{"compound": "Bi₂Te₂S", "system": "freestanding sheet", "method": "PBEsol", "EA [eV]": 4.86}
{"compound": "Co₃Si₂", "space_group": "P6̄m2", "system": "(112̄0)-oriented surface, 7.5 Å film", "method": "LDA", "work function φ [eV]": 5.21}
{"compound": "Be₃ZnO₃Se", "space_group": "Pm", "system": "Zn-site In, 1 in 4", "method": "PBE", "remark": "doubtful: it includes the strain energy of another functional's geometry", "substitution energy E_sub [eV]": 1.52}
{"compound": "tetragonal MgF₂", "method": "HSE06@PBE", "theoretical direct gap Eg,dir [eV]": 9.342, "experimental value": "band gap = 12.4 eV (reflectance)"}
{"compound": "MgO", "space_group": "F-43m", "system": "(110) surface, 4.9 Å film", "method": "HSE06@PBE", "ionization potential [eV]": 6.55, "experimental value": "MgO (Fm-3m): ionisation energy = 9.1 eV (UPS)"}
{"compound": "GaAl₄P₅", "space_group": "R3m", "system": "(112̄0)-oriented surface, 5.8 Å film", "method": "r2SCAN", "theoretical band gap [eV]": 0.65}
{"compound": "LiCa", "space_group": "P4/mmm", "method": "AM05", "(ρλ)_c [10⁻¹⁶ Ω m²]": 11.16}
{"compound": "LaLuO3", "space_group": "P21/m", "method": "PBE", "theoretical band gap [eV]": 3.95, "experimental value": "LaLuO3 (perovskite, Pnma): optical gap = 5.6 eV"}